| formula | symmetry | system | method | remark | calculated band gap [eV] | measured |
|---|---|---|---|---|---|---|
| magnesium hexafluorostannate | R-3, no. 148 | - | PBEsol+D3 | doubtful: it relaxed to a cell whose proportions differ from the given one's by over 8% | 4.64 | - |
| Ca-Ag-Sn compound CaAgSn2 | P4/nmm, no. 129 | - | SOGGA | - | 0.00 | - |
| Bi2Ge3O9 | P63/m, no. 176 | biaxially strained by +1.5% in the (0001) plane, cell otherwise fixed | HSE | - | 4.55 | - |
| ScSb3S3Te3 | Pm | - | HSE06+D3(BJ) | - | 0.71 | - |
| ordered InSb0.2As0.8 | I4/mmm, no. 139 | pressurized to 0.5 GPa | r2SCAN-L | - | 0.00 | - |
| Co-Cu-Sn compound CoCuSn | I4mm, no. 107 | pressurized to 8 GPa | HSE | - | 0.00 | - |
| Mg8Pd2Ag4SnSi | C2/m | at 3 GPa | GGA-PBEsol | - | 0.00 | - |
| vanadium molybdenum oxide VMo2O8 | C2/m, no. 12 | constrained to the TaMo2O8 lattice | r²SCAN | - | 0.00 | - |
| beryllium cadmium sulfide BeCd3S4 | I-42m, no. 121 | - | AM05 | - | 1.67 | - |
| Cd2ScPd3 | P4/mmm | - | HSE | - | 0.00 | - |
| Ti2In3 | Fdd2 | - | GGA-PBEsol | - | 0.00 | - |
| Ga2Al4P3Sb3 | P-4m2, no. 115 | -2.4% isotropic strain within the (001) plane | HSE12s | - | 0.93 | - |
| NbPdNO | P4/nmm | - | BEEF-vdW | - | 0.00 | - |
| Mg8TiSi3Se16 | Pm, no. 6 | - | PBEsol+DMFT | - | 2.00 | - |
| SrCuSeF | P4/nmm | - | DD-r2SCANH | - | 2.80 | SrCuSeF (P4/nmm): band gap = 2.8 eV (film, UV-vis-NIR optical transmission) |
| ScNaS2O8 | C2/m | - | GGA-PBEsol | - | 4.16 | - |
| indium aluminum phosphide InAl5P6 | C222, no. 21 | - | HSE06@PBE | - | 2.32 | - |
| magnesium lead chloride Mg2PbCl6 | P-31m, no. 162 | +1.5% isotropic strain within the (0001) plane | HSE | - | 5.23 | - |
| L12 VPd3 | - | [001] axis strained uniaxially by +3% | WC | - | 0.00 | - |
| Sr2CrF6 | Cmce | - | GW (G₀W₀@r2SCAN) | - | 5.50 | - |
| GeTe | I4/mmm | - | HSE | - | 0.00 | GeTe (R3m): optical gap = 0.8 eV (crystalline, approximate absorption edge, probably Burstein-shifted above the true gap) |
| hafnium triselenide | Cmcm, no. 63 | -1% isotropic strain within the (010) plane | HSE06+D3 | - | 0.76 | unstrained HfSe3 (ZrSe3 type, P21/m): optical gap = 1.02 eV (diffuse reflectance spectroscopy) |
| indium gallium sulfide InGaS3 | P61, no. 169 | - | HSE | - | 3.24 | band gap = 2.73 eV (imaging spectroscopic ellipsometry) |
| Sr-Ca-Au-Ga compound SrCaAu2Ga2 | P-3m1, no. 164 | [0001] axis strained uniaxially by -1% | HSE | - | 0.00 | - |